{"compound": "Hf2PtS4Se2", "space_group": "P-3m1", "method": "rev-vdW-DF2", "cell volume per atom [Å³ per atom]": 21.7}
{"compound": "IMnNiP", "space_group": "P3m1", "system": "in the MnZnPI lattice", "method": "PBE", "average DOS within approximately ±0.2 eV of the Fermi level [states/eV per atom]": 0.652, "average vF [10⁵ m/s]": 2.842, "spin polarization near the Fermi level [%]": 9.22, "highest spin moment of any atom [μB]": 4.008}
{"compound": "GaBNP", "space_group": "P3m1", "method": "PBE", "θD^el [K]": 750.6}
{"compound": "SnGe3", "space_group": "R3m", "system": "-1% biaxial strain in the (0001) plane", "method": "PBEsol", "strain along the (0001) plane normal [%]": 0.470}
{"compound": "NbS4W", "system": "2D sheet, isotropic in-plane strain of +0.8%", "method": "PBEsol", "lowest zone-centre optic mode frequency (negative when imaginary) [1/cm]": 132.2}
{"compound": "Br6Cd2Mg", "space_group": "P-3m1", "method": "HSE06@PBE", "calculated energy gap [eV]": 3.08}
{"compound": "Ge2Pt6Si", "space_group": "P-62m", "system": "+1% uniaxial deformation along [1-100]", "method": "SevenNet-0 (machine-learned potential)", "strain energy Es [meV atom⁻¹]": -0.474, "uniaxial stress (tension positive) [GPa]": -0.111}
{"compound": "ClCuPSb", "space_group": "P3m1", "method": "MACE-MPA-0+D3(BJ) (machine-learned potential)", "lowest zone-centre optic mode frequency (negative when imaginary) [1/cm]": 44.97}
{"compound": "Mo3S8Ta", "space_group": "Imm2", "system": "+1% uniaxial deformation along [001]", "method": "PBE+D3(BJ)", "maximum first-shell bond length around sulfur [Å]": 2.449, "strain averaged over the two transverse directions [%]": -0.173}
{"compound": "wurtzite gallium mononitride", "system": "(11-20) plane strained biaxially by +2.4%", "method": "PBE", "calculated direct band gap [eV]": 1.297, "experiment": "unstrained GaN (2H, P63mc): band gap = 3.39 eV (direct)"}
{"compound": "ZrS2 (zirconium disulphide)", "space_group": "P-3m1", "system": "(0001) plane strained biaxially by -0.5%", "method": "TASK", "electron effective mass m* [mₑ]": 0.61}
{"compound": "NbAs (niobium monoarsenide)", "space_group": "I4_1md", "method": "PET-OMAD-S+D3(BJ) (machine-learned potential)", "remark": "without LO-TO splitting", "highest optical phonon frequency at Γ [1/cm]": 294, "experiment": "highest zone-centre phonon = 268 cm⁻¹ (at room temperature, by Raman spectroscopy, on a single crystal)"}
{"compound": "GeO8Si2Zr", "space_group": "P-1", "system": "at p = 12 GPa", "method": "r2SCAN", "electron effective mass m* [mₑ]": 0.78}
{"compound": "Al2C3Ta5", "space_group": "R-3m", "method": "LAK", "calculated energy gap [eV]": 0.00}
{"compound": "Cl3RbV", "space_group": "P6_3/mmc", "method": "LDA", "magnetization M [μB/atom]": 0.45}
{"compound": "Bi2Co3S2", "space_group": "C2/m", "method": "SevenNet-0 (machine-learned potential)", "bulk modulus B [GPa]": 29}
{"compound": "C14 Al2Hf", "system": "under biaxial strain of +3% in the (0001) plane, other dimensions fixed", "method": "PBEsol", "remark": "doubtful: the average over energy may be far from the value at the Fermi level itself, and can even change the other way", "average DOS within approximately ±0.4 eV of the Fermi level [states/eV per atom]": 0.407}
{"compound": "PtSb4", "space_group": "Ccce", "method": "PET-OMat-S (machine-learned potential)", "cell volume per atom [Å³ per atom]": 25.6}
{"compound": "cubic caesium hexafluoroaluminate", "method": "r2SCAN", "remark": "without LO-TO splitting", "highest optical phonon frequency at Γ [1/cm]": 565}
{"compound": "wurtzite magnesium telluride", "system": "(10-10) plane strained biaxially by +1.5%", "method": "r2SCAN", "calculated direct band gap [eV]": 3.063, "experiment": "unstrained MgTe (β, wurtzite, P63mc): band gap = 3.49 eV (direct)"}
{"compound": "Br3Ge2I3Tl2", "space_group": "Cm", "method": "GW (G₀W₀@PBEsol)", "calculated direct band gap [eV]": 0.859}
{"compound": "NbO12Ti5", "space_group": "C2/m", "system": "(001) plane strained biaxially by -1.6%", "method": "PET-MAD-S 1.6 (machine-learned potential)", "strain energy Es [meV atom⁻¹]": 6.928, "average in-plane stress (σxx + σyy)/2 (tensile > 0) [GPa]": -6.631}
{"compound": "Ti4CN3", "space_group": "Pmmm", "system": "at 9 GPa", "method": "r2SCAN", "average DOS within approximately ±0.4 eV of the Fermi level [states/eV per atom]": 0.347}
{"compound": "Ag2AuCd", "space_group": "Fm-3m", "method": "WC", "average DOS within approximately ±0.2 eV of the Fermi level [states/eV per atom]": 0.277, "average vF [10⁵ m/s]": 13.57}
{"compound": "CoPtSTe", "space_group": "R3m", "method": "rev-vdW-DF2", "average DOS within approximately ±0.2 eV of the Fermi level [states/eV per atom]": 0.857, "average vF [10⁵ m/s]": 3.497}
{"compound": "TaTiRu2", "space_group": "P4/mmm", "system": "+4.5% shear strain between [110] and [001]", "method": "PBE", "calculated energy gap [eV]": 0.00}
{"compound": "NaLaMo2O8", "space_group": "I-4", "system": "at 4 GPa", "method": "HSE06@PBE", "calculated energy gap [eV]": 5.29}
{"compound": "Se2Sn3Te4", "space_group": "P3m1", "method": "PBE", "average DOS within approximately ±0.2 eV of the Fermi level [states/eV per atom]": 0.525}
{"compound": "Cs2AgSbI6", "space_group": "P4/mmm", "method": "PET-OMAD-S (machine-learned potential)", "remark": "without LO-TO splitting", "highest optical phonon frequency at Γ [1/cm]": 118}
{"compound": "PbSi9", "space_group": "I-4", "method": "GLLB-SC", "electron effective mass m* [mₑ]": 0.27}
{"compound": "Ga2InN3", "space_group": "I-4m2", "system": "+2% uniaxial deformation along [001]", "method": "PET-OMat-S (machine-learned potential)", "remark": "without LO-TO splitting", "highest optical phonon frequency at Γ [1/cm]": 619}
{"compound": "BrClO2V2", "system": "2D sheet, isotropic in-plane strain of +0.8%", "method": "PBE", "DOS(EF) [states/eV per atom]": 0.857, "spin polarization near the Fermi level [%]": 100, "highest spin moment of any atom [μB]": 1.860, "strain energy Es [meV atom⁻¹]": 0.834, "average in-plane stress (tensile positive) [N/m]": 0.756}